Calculated properties

In experiments on Sn4As3 (R-3m), the volume is 24.76 Å³/atom (diffraction). We ran PBE on Sn₄As₃ (space group R3̄m, rhombohedral) and found that its volume is 26.6 Å³/atom.
We ran PET-OMat-S (machine-learned potential) on Cu₂Ag₃Co (space group P4mm, tetragonal) (at p = 3 GPa) and found that its volume is 14.3 Å³/atom.
In the lab, SnPbO3 (Fd-3m) shows a volume of 15.39 Å³/atom (diffraction). When SnPbO₃ (space group P4mm, tetragonal) is calculated with PET-OMAD-S (machine-learned potential), the volume is 13.7 Å³/atom.
When ordered Se₁.₅S₅.₅As (space group P1̄, triclinic) is calculated with PBE+D3(BJ), the volume is 22.4 Å³/atom.
We ran PBEsol on NiFe₂ (space group P3̄m1, trigonal) and found that its volume is 11.0 Å³/atom.
We ran MACE-MPA-0 (machine-learned potential) on HfGeSi₂N₄O₂ (space group P1, triclinic) and found that its volume is 14.1 Å³/atom.
When CuPt-ordered In₀.₅Ga₀.₅As (space group R3m, rhombohedral) ((0001) biaxial strain, ε = -1.5%) is calculated with PET-OMAD-S (machine-learned potential), the volume is 25.0 Å³/atom.
When ordered Ga₀.₅Al₀.₅Sb (space group P3m1, trigonal) is calculated with PET-OMat-S (machine-learned potential), the volume is 30.1 Å³/atom.
We ran r2SCAN on Ta2NbC3 (space group P-6m2) (-3% uniaxial strain along [0001]) and found that its volume is 12.9 Å³/atom.
We ran PBE on CdV₂Sc₂Mg (space group Cmmm, orthorhombic) ((001) biaxial strain, ε = +2.4%) and found that its volume is 19.8 Å³/atom.
When HgCdSeTe (space group Pmm2) is calculated with SevenNet-l3i5 (machine-learned potential), the volume is 33.5 Å³/atom.
When MgZnSi2N4 (space group Pc) (+2.4% uniaxial strain along [010]) is calculated with PET-OMat-S (machine-learned potential), the volume is 10.8 Å³/atom.